r2SCAN meta-GGA predicts that In substituting for Y in SrY2O4 [Fd-3m] (1 in 8) has an a-axis lattice constant of 9.743 angstrom, an average distance from the dopant site to its 6 nearest neighbors of 2.235 angstrom and a relative variation of the volume per atom of -1.134 %.
r2SCAN meta-GGA gives H1 Na1 Se1 Zn1 [R-3m, no. 166] an a-axis lattice constant of 3.957 angstrom and a cell parameter along the c axis of 32.31 angstrom.
r2SCAN meta-GGA gives Ag-site Cd (5-fold site) in intermetallic BaAg3Sn [I4mm, no. 107] (1 in 15) an a-axis lattice constant of 5.021 angstrom, a cell parameter along the c axis of 10.45 angstrom, an average distance from the dopant site to its 5 nearest neighbors of 2.862 angstrom and a relative variation of the volume per atom of 0.865 %.
DFT (PBEsol) gives Nb4Mo3Cr [P4/mmm] an a-axis lattice constant of 3.165 angstrom, a cell parameter along the c axis of 12.66 angstrom, a mass per unit volume of 9.316 g/cm³, an avg. NN distance rNN of 2.734 angstrom and a shortest nearest-neighbor distance of 2.701 angstrom.
r2SCAN meta-GGA predicts that intermetallic Sr4RhPt [C2/c, no. 15] has an a-axis lattice constant of 9.731 angstrom, a cell parameter along the b axis of 14.18 angstrom, a cell parameter along the c axis of 6.891 angstrom, a mass per unit volume of 5.529 g/cm³, an avg. NN distance rNN of 3.095 angstrom and a lattice parameter β (conventional cell) of 125.0 deg.
r2SCAN meta-GGA predicts that Hg-site Al (site 4 of 4) in Hg3 Se2 Te1 [Pmm2, no. 25] (1 in 12) has an a-axis lattice constant of 4.461 angstrom, a cell parameter along the b axis of 13.52 angstrom, a cell parameter along the c axis of 6.208 angstrom, an average distance from the dopant site to its 4 nearest neighbors of 2.449 angstrom and a relative variation of the volume per atom of -0.845 %.
r2SCAN meta-GGA gives Sc-site Y (site 2 of 2) in ScInN2 (scandium indium nitride) [P3m1, no. 156] (1 in 8) an a-axis lattice constant of 3.579 angstrom, a cell parameter along the c axis of 10.90 angstrom, an average distance from the dopant site to its 4 nearest neighbors of 2.224 angstrom and a relative variation of the volume per atom of 1.698 %.
r2SCAN meta-GGA gives Ga-site Pb in intermetallic LaIr2Ga2 [I4/mmm, no. 139] (1 in 10) an a-axis lattice constant of 4.324 angstrom, a cell parameter along the c axis of 10.32 angstrom, an average distance from the dopant site to its 5 nearest neighbors of 2.695 angstrom and a relative variation of the volume per atom of 2.479 %.
r2SCAN meta-GGA predicts that Te substituting for As (next to 4 In) in In4Ga3As3Sb4 [P1] (1 in 6) has an a-axis lattice constant of 4.424 angstrom, a cell parameter along the b axis of 9.885 angstrom, a cell parameter along the c axis of 10.80 angstrom, an average distance from the dopant site to its 4 nearest neighbors of 2.913 angstrom and a relative variation of the volume per atom of 2.970 %.
r2SCAN meta-GGA gives Ta-site Sc (next to 2 Ag, 7 Al, 3 Cu and 4 Ta) in intermetallic Ta2AgCuAl2 [Pm, no. 6] (1 in 12) an a-axis lattice constant of 5.068 angstrom, a cell parameter along the b axis of 8.220 angstrom, a cell parameter along the c axis of 5.122 angstrom, an average distance from the dopant site to its 16 nearest neighbors of 3.038 angstrom and a relative variation of the volume per atom of 0.975 %.
r2SCAN meta-GGA gives Pd6AlIn [Fm-3m] an a-axis lattice constant of 7.877 angstrom, a mass per unit volume of 10.60 g/cm³, an avg. NN distance rNN of 2.785 angstrom and a mean separation ⟨d⟩ between palladium and its 12 closest neighbors of 2.785 angstrom.
r2SCAN meta-GGA predicts that Pb substituting for Pt in NbPt2 [Immm] (1 in 18) has an a-axis lattice constant of 2.830 angstrom, a cell parameter along the b axis of 4.004 angstrom, a cell parameter along the c axis of 8.543 angstrom, an average distance from the dopant site to its 12 nearest neighbors of 2.902 angstrom and a relative variation of the volume per atom of 1.985 %.
r2SCAN meta-GGA predicts that Re3 S4 Sn1 Te4 [R3m, no. 160] has an a-axis lattice constant of 7.082 angstrom and a cell parameter along the c axis of 20.71 angstrom.
r2SCAN meta-GGA predicts that Se substituting for Te (site 3 of 7) in CdHg4Zn2Te7 [Imm2] (1 in 14) has an a-axis lattice constant of 4.518 angstrom, a cell parameter along the b axis of 4.521 angstrom, a cell parameter along the c axis of 45.12 angstrom, an average distance from the dopant site to its 4 nearest neighbors of 2.692 angstrom and a relative variation of the volume per atom of -1.359 %.
r2SCAN meta-GGA gives Ti9ScAl26 [I4/mmm] an a-axis lattice constant of 11.57 angstrom and a cell parameter along the c axis of 8.538 angstrom.
r2SCAN meta-GGA predicts that LiYbCu2P2 (lithium ytterbium copper phosphide) [P-3m1, no. 164] has an a-axis lattice constant of 3.953 angstrom, a cell parameter along the c axis of 6.532 angstrom, a mass per unit volume of 6.931 g/cm³, an avg. NN distance rNN of 2.451 angstrom and a shortest nearest-neighbor distance of 2.332 angstrom.
HSE06 hybrid DFT gives FeBi2F8 [C2/m] an a-axis lattice constant of 9.990 angstrom, a cell parameter along the b axis of 7.340 angstrom, a cell parameter along the c axis of 4.767 angstrom, a mass per unit volume of 6.324 g/cm³, an avg. NN distance rNN of 2.107 angstrom and a mean separation ⟨d⟩ between bismuth and its 8 closest neighbors of 2.413 angstrom.
r2SCAN meta-GGA predicts that intermetallic Ba2Mg17 [R-3m, no. 166] has an a-axis lattice constant of 10.63 angstrom and a cell parameter along the c axis of 15.51 angstrom.
r2SCAN meta-GGA predicts that Sn-site As (next to 2 Ge and 2 Si) in Ge5 Si1 Sn2 [Pm, no. 6] (12.5% As) has an a-axis lattice constant of 6.821 angstrom, a cell parameter along the b axis of 4.117 angstrom, a cell parameter along the c axis of 7.143 angstrom, an average distance from the dopant site to its 4 nearest neighbors of 2.532 angstrom and a relative variation of the volume per atom of -0.912 %.
DFT (PBEsol) predicts that a sheet of RuTlOCl4 has an a-axis lattice constant of 3.652 angstrom, a cell parameter along the b axis of 7.044 angstrom and a thickness between the outermost atoms of 3.223 angstrom.
r2SCAN meta-GGA predicts that Ag6Mo2O7F3Cl [P3m1] has an a-axis lattice constant of 7.443 angstrom and a cell parameter along the c axis of 5.909 angstrom. When it is measured, a = 7.449, c = 5.919 Å (diffraction).
r2SCAN meta-GGA gives Ni-site Zn in Zr5NiSb3 (zirconium nickel antimonide) [P6_3/mcm, no. 193] (1 in 4) an a-axis lattice constant of 8.614 angstrom, a cell parameter along the c axis of 5.811 angstrom, an average distance from the dopant site to its 8 nearest neighbors of 2.777 angstrom and a relative variation of the volume per atom of 0.445 %.
r²SCAN+D3(BJ) predicts that WReS4 (tungsten rhenium sulfide) [P-1, no. 2] has an a-axis lattice constant of 6.434 angstrom, a cell parameter along the b axis of 6.434 angstrom, a cell parameter along the c axis of 6.473 angstrom, a mass per unit volume of 7.428 g/cm³, an avg. NN distance rNN of 2.381 angstrom and an average layer-to-layer distance of 6.165 angstrom.
HSE06 hybrid DFT gives Hg2Zn3Se5 (mercury zinc selenide) [Cm, no. 8] an a-axis lattice constant of 7.221 angstrom, a cell parameter along the b axis of 20.78 angstrom and a cell parameter along the c axis of 4.148 angstrom.
HSE06 hybrid DFT gives Rb4CdCl6 (rubidium cadmium chloride) [R-3c, no. 167] an a-axis lattice constant of 12.62 angstrom and a cell parameter along the c axis of 15.71 angstrom. In the lab, it shows a = 12.442, c = 15.564 Å (diffraction).
r2SCAN meta-GGA predicts that P2 S3 Sn1 Y6 [P-1, no. 2] has an a-axis lattice constant of 4.023 angstrom, a cell parameter along the b axis of 8.105 angstrom and a cell parameter along the c axis of 9.032 angstrom.
r2SCAN meta-GGA predicts that cubic SnTe has an a-axis lattice constant of 6.371 angstrom. In experiments on SnTe (Fm-3m), a = 6.313 Å (300 K).
r2SCAN meta-GGA gives Al-site vanadium (11-fold site) in intermetallic Cu2Al3 [P-3m1, no. 164] (1 in 18) an a-axis lattice constant of 4.114 angstrom, a cell parameter along the c axis of 4.985 angstrom, an average distance from the dopant site to its 11 nearest neighbors of 2.717 angstrom and a relative variation of the volume per atom of 0.466 %.
r2SCAN meta-GGA gives Pt-site Ir in L12-ordered CrPt3 (1 in 24) (remark: doubtful) an a-axis lattice constant of 3.890 angstrom, an average distance from the dopant site to its 12 nearest neighbors of 2.728 angstrom and a relative variation of the volume per atom of -0.286 %.
r2SCAN meta-GGA gives Pd8In2Bi [Cmmm] an a-axis lattice constant of 5.696 angstrom, a cell parameter along the b axis of 5.701 angstrom and a cell parameter along the c axis of 11.66 angstrom.
r2SCAN meta-GGA gives intermetallic Fe5CoPt4 [Pmmm, no. 47] an a-axis lattice constant of 2.748 angstrom, a cell parameter along the b axis of 3.590 angstrom, a cell parameter along the c axis of 13.68 angstrom, a mass per unit volume of 13.76 g/cm³, an avg. NN distance rNN of 2.602 angstrom and a mean separation ⟨d⟩ between platinum and its 12 closest neighbors of 2.691 angstrom.
r²SCAN+D3(BJ) predicts that In2Te3 (indium telluride) [P-3m1, no. 164] has an a-axis lattice constant of 4.255 angstrom, a cell parameter along the c axis of 10.05 angstrom, a mass per unit volume of 6.453 g/cm³, an avg. NN distance rNN of 2.927 angstrom and a mean separation ⟨d⟩ between indium and its 6 closest neighbors of 3.010 angstrom. As measured, In2Te3 (F-43m) has a density of 5.8 g/cm³.